Simulation summary

| compound | space group | case | functional | remark | calculated smallest valence-to-conduction band gap at the same k-point [eV] | experiment |
|---|---|---|---|---|---|---|
| InGaS2 | P3m1 | - | DFT (LDA) | - | 0.977 | - |
| KLiNb2O6 | C2 | +1.6% biaxial strain in the (001) plane | HSE06@PBE | - | 5.539 | - |
| HfZrSe4 | P-3m1 | +1.5% biaxial strain in the (0001) plane | revPBE | - | 0.866 | - |
| cubic NaCsGeBr$_{6}$ | F$\bar{4}$3m, no. 216 | - | HSE06@PBE | - | 1.212 | - |
| monoclinic Na$_{2}$PbO$_{2}$ | C2/c, no. 15 | - | DFT (PBE) | - | 2.002 | - |
| orthorhombic ordered Mg$_{0.25}$Cd$_{0.75}$S$_{0.5}$Se$_{0.5}$ | Amm2, no. 38 | - | HSE06@PBE | - | 2.050 | - |
| orthorhombic ordered Ga$_{0.2}$Al$_{0.8}$P | Imm2, no. 44 | pressurized to 1.5 GPa | HSE06@PBE | - | 2.310 | - |
| LaYAl2O6 | R32 | - | LAK | - | 5.420 | - |
| orthorhombic ordered LuTa$_{0.5}$Nb$_{0.5}$O$_{4}$ | Immm, no. 71 | +1.2% axial strain in the [001] direction | SCAN | - | 2.772 | - |
| cubic PbZrO$_{3}$ | - | - | SCAN | - | 2.706 | - |
| tetragonal B$_{3}$AlP$_{4}$ | P$\bar{4}$m2, no. 115 | - | GLLB-SC | - | 0.927 | - |
| tetragonal RbAlF$_{4}$ | P4/mbm, no. 127 | - | HSE06@PBE | - | 9.657 | - |
| hexagonal InN | - | -4.5% equibiaxial strain in (10$\bar{1}$0), other strain components zero | DFT (PBE) | doubtful: the gap is so narrow that the bands may be crossed or inverted | 0.025 | unstrained InN (P63mc): band gap 0.7 eV (photoluminescence) |
| cubic perovskite KSnI$_{3}$ | - | - | DFT (LDA) | - | 0.302 | - |
| K2Na3F5 | I4/mmm | - | hybrid DFT (HSE06) | - | 8.017 | - |
| BiSbS$_{3}$ | - | 2D sheet | HSE06@PBE | - | 1.741 | - |